When ordered Ge0.25Si0.75O2 (space group P3) is calculated with TPSS, the calculated lowest direct bandgap is 5.042 eV.

When a sheet of MgP2SnS6 (biaxial strain ε∥ = -1.6%) is calculated with PBEsol, the hole eff. mass (directional harmonic avg.) is 0.776 m0, the strain energy Es is 4.245 meV per atom and the mean in-plane stress (σxx + σyy)/2 (negative in compression) is -1.216 N/m.

We ran PBE on LiHNb2O6 (space group R3) and found that its minimum optical phonon frequency ω_min at the Γ point (imaginary modes negative) is -1462 cm⁻¹.

We ran PBEsol on GeO2 (space group P6422) (with the lattice vectors of TiO2) (remark: without LO-TO splitting) and found that its maximum zone-center phonon frequency (no LO-TO splitting) is 823 cm⁻¹. In experiments on unstrained GeO2 (rutile-type, P42/mnm), the highest zone-centre phonon is 873 cm⁻¹ (300 K, micro-Raman spectroscopy).

We ran r2SCAN on stishovite (SiO2) (space group P42/mnm) and found that its bulk modulus B0 is 310 GPa. Experimentally, it has a bulk modulus of 314 GPa (stishovite, isothermal).

We ran PBE0@PBE on ordered Ge1.5Si1.5N4 (space group P-6) (ε_[0001] = +1%, uniaxial) and found that its calculated lowest direct bandgap is 5.462 eV.

We ran PBEsol on SnTe (space group P63/mmc) (remark: doubtful: the gap is so narrow that the bands may be inverted) and found that its hole eff. mass (directional harmonic avg.) is 0.070 m0. Experiment gives SnTe (cubic, Fm-3m) a hole mass of 0.13 m_e (first valence band).

We ran HSEsol on Y3Sc2Ga3N8 (space group Cm) (on the lattice of Y3Sc2In3N8) and found that its calculated lowest direct bandgap is 2.286 eV.

When Hf2ZrNbO8 (space group P-4m2) (+2.4% (001) biaxial strain) is calculated with PET-OMat-S (machine-learned potential), the strain energy Es is 20.94 meV per atom and the average in-plane stress (tensile positive) is 12.03 GPa.

When beta-LiAl is calculated with PBEsol+D3(BJ), the calculated Eg is 0.0 eV. In the lab, LiAl (Fd-3m) shows a band gap of 0 eV (NaTl type, metallic, no gap).

We ran PBE on L21 CrCo2Al (+1.5% (111) biaxial strain) and found that its net magnetization is 0.8 μ_B/atom. In the lab, unstrained CrCo2Al (Fm-3m) shows a saturation moment per atom of 0.388 μB (ground state).

When Sn6SiC5 (space group Cm) is calculated with WC (remark: doubtful: it includes the strain energy of another functional's geometry), the formation energy from the elements is 0.9 eV/atom.

We ran MACE-MPA-0+D3(BJ) (machine-learned potential) on WMoS4 (space group P-6m2) (+1% biaxial strain in the (0001) plane) and found that its strain energy Es is 3.683 meV per atom and its average in-plane stress (tensile positive) is 3.223 GPa.

We ran SevenNet-0 (machine-learned potential) on TiCo4Al8 (space group I4/mmm) (remark: without LO-TO splitting) and found that its maximum zone-center phonon frequency (no LO-TO splitting) is 400 cm⁻¹.

When ordered Hf0.5Ti0.5C (space group P4/mmm) is calculated with MACE-MPA-0 (machine-learned potential), the second-order elastic constant C44 is 173.8 GPa, the Poisson's ratio (Voigt–Reuss–Hill average) is 0.191, the polycrystalline longitudinal sound velocity is 7.457 km/s, the polycrystalline transverse sound velocity is 4.611 km/s and the ΘD (elastic) is 669.4 K.

We ran PBE on ordered W0.5Mo0.5Co3 (space group P-6m2) (ε_[11-20] = +1%, uniaxial) and found that its mean strain normal to the load axis is -0.261 %.